DFT results

Calculations on PmRu2P2 (space group I4/mmm) with PBEsol, at 300 K with vibrations yield a PBEsol volume at 300 K including vibrational effects of 15.93 A^3/atom.
Calculations on IrMgLi2Si (space group R3m, rhombohedral) with GGA-PBEsol yield a ρ(300 K) of 10.9 micro-ohm cm.
With GGA-PBE, we obtain for Pt2K (space group Fd-3m, cubic) a ΔEf of -0.19 eV per atom.
With r2SCAN meta-GGA, we obtain for scheelite lithium yttrium tetrafluoride an atomic volume of 11.9 A^3/atom. When it is measured, the volume is 11.93 Å³/atom (diffraction).
With HSE06 hybrid DFT, we obtain for Bi4HgP2 (space group C2/m, monoclinic) a calculated band-gap energy of 0.00 eV.
Calculations on MgAl4 (space group P63/mmc) with r2SCAN+rVV10 yield a ΔEf of 0.04 eV per atom.
With r2SCAN+rVV10, we obtain for Bi2Ca2Sr (space group P-3m1, trigonal) a ΔEf of -1.09 eV per atom.
Calculations on NbAu3Te4 (space group P-43m, cubic) (temperature: 300, bands: hse06, doping: 19) with Boltzmann transport at a constant relaxation time (r2SCAN's bands fitted to HSE06's, with spin-orbit coupling) yield a Seebeck coefficient at 300 K and a hole concentration of 10¹⁹ cm⁻³ in the constant relaxation time approximation of 224 μV/K, a conductivity effective mass m*c for 10¹⁹ cm⁻³ p-type doping at 300 K of 0.36 mₑ, a Fermi surface complexity factor at a hole concentration of 10¹⁹ cm⁻³ and 300 K of 1.9, a peak thermoelectric power factor (PF) for holes at 300 K with a constant relaxation time of 10 fs of 4.7 μW/(cm K²), a maximum p-type power factor along the best axis at 300 K (τ = 10 fs) of 4.7 μW/(cm K²) and a p-type power factor anisotropy at 300 K (best-axis peak over worst-axis value at the same doping) of 1.0.
With r2SCAN meta-GGA, we obtain for Hf2Ti2Nb3H (space group I-4m2) a crystallographic density Dx of 8.97 g cm⁻³, a ΔE vs. competing phases of 95 meV/atom, an E_coh of 5.49 eV per atom and a Fermi-level density of states of 0.93 per eV per atom.
Calculations on CsCr2NS2 (space group Pmm2) with r2SCAN+rVV10 yield a ΔEf of -1.04 eV per atom.
Calculations on NaGaAl (space group P4/nmm) (pair: Al Ga) with PET-MAD, in a cluster expansion on structures that the potential relaxed and DFT didn't (remark: or higher) yield a complete disordering temperature (MLIP-based cluster expansion) of 4000 K.
With r2SCAN meta-GGA, we obtain for perovskite potassium trifluoromagnesate (space group Pm-3m, cubic) a high-frequency relative permittivity of 2.03. As measured, it has an electronic permittivity of 1.85 (single crystal, infrared reflectivity at room temperature).
Calculations on CsAuI2 (space group Pnma) with r2SCAN+rVV10 yield a ΔEf of -0.89 eV per atom.
With r2SCAN meta-GGA, we obtain for Sn6Rh4Ba (space group P-6m2, hexagonal) a net spin moment of 0.00 Bohr magnetons per atom.
Calculations on digallium trisulfide (space group C2, monoclinic) with GGA-PBEsol (remark: without LO-TO splitting) yield a highest Γ-point phonon frequency of 391 cm^-1. In the lab, Ga2S3 (Cc) shows a highest zone-centre phonon of 407 cm⁻¹ (powder, Raman scattering).
Calculations on V2Pb2BaO8 (space group R-3m, rhombohedral) with r2SCAN meta-GGA yield an atomic volume of 14.8 A^3/atom.
With r2SCAN meta-GGA, we obtain for YAg3Cl6 (space group R-3, rhombohedral) (remark: without LO-TO splitting) a highest Γ-point phonon frequency of 264 cm^-1.
With r2SCAN+rVV10, at 0 K, by one route, we obtain for caesium hydrogen sulphate (space group P2_1/m, monoclinic) a spontaneous polarisation of 0.0 μC/cm2.
With DD-r2SCANH with spin-orbit coupling, we obtain for NaBr3 (space group R-3m) a smallest vertical gap relative to the band gap Eg, both from DD-r2SCANH of 0.25 eV.
With HSE06 hybrid DFT, we obtain for dipotassium diselenide (space group P-62m, hexagonal) a calculated band-gap energy of 1.71 eV.
With r2SCAN+rVV10, we obtain for In7N5 (space group P3m1, trigonal) a net spin moment of 0.00 Bohr magnetons per atom.
With r2SCAN meta-GGA, we obtain for NaBiTi2O6 (space group I4mm) a ΔEf of -2.64 eV per atom.
With r2SCAN meta-GGA, we obtain for ZrCuNaSe3 (space group Pnma, orthorhombic) a conduction-band effective mass of 0.98 mₑ.
Calculations on GaCuMg (space group P6_3/mmc, hexagonal) (wavelength: 250, thickness: 10) with GGA-PBEsol yield a minimum ħω_p over polarizations of 7.34 eV, an intermediate-to-maximum principal plasma frequency ratio of 0.87, a R(250 nm) of 66 %, a localised surface plasmon Q factor (−ε1/ε2) for 250 nm light of 1.41, a CIE 1976 lightness (L*) of 86 and an a* of -3.
With r2SCAN meta-GGA, we obtain for rock salt indium monophosphide a ΔEf of -0.10 eV per atom. When InP (F-43m) is measured, the formation enthalpy is -88.7 kJ/mol (298 K).
With PET-MAD, we obtain for OsLaPO (space group P4/nmm, tetragonal) a thermal pressure coefficient at 300 K from a machine-learning potential of 2.27 MPa/K.
Calculations on Na2CsBN2 (space group I4/mmm, tetragonal) with HSE06 hybrid DFT yield a calculated band-gap energy of 3.57 eV.
Calculations on lanthanum gallium oxide (space group Imma, orthorhombic) with r2SCAN, of the electrons alone, at long wavelengths yield a refractive index of 2.157 and a birefringence magnitude of 0.052.
Calculations on Pd2CsH (space group Fd-3m, cubic) with GGA-PBEsol yield a frequency of the most intense infrared-active mode of 1029 cm^-1, an integrated molar absorption coefficient of the strongest IR line of 794 km/mol per formula unit, a volume-normalised total infrared band strength of 11.80 km/mol per Å³, a relative contribution of the strongest band to the total infrared intensity of 94 % and a highest Γ-point phonon frequency without LO–TO splitting of 1144 cm^-1.
With r2SCAN meta-GGA, we obtain for TeOF2 (space group P41) an atomic volume of 15.4 A^3/atom. In experiments on TeOF2 (P21), the volume is 15.07 Å³/atom (diffraction).
With r2SCAN+rVV10, we obtain for sodium aluminum hexafluoride (space group R-3, rhombohedral) an atomic volume of 12.3 A^3/atom. Experimentally, Na3AlF6 (P21/c) has a volume of 11.72 Å³/atom (diffraction).
With HSE06 hybrid DFT, we obtain for CaLaO2I (space group Cmcm) a net spin moment of 0.00 Bohr magnetons per atom.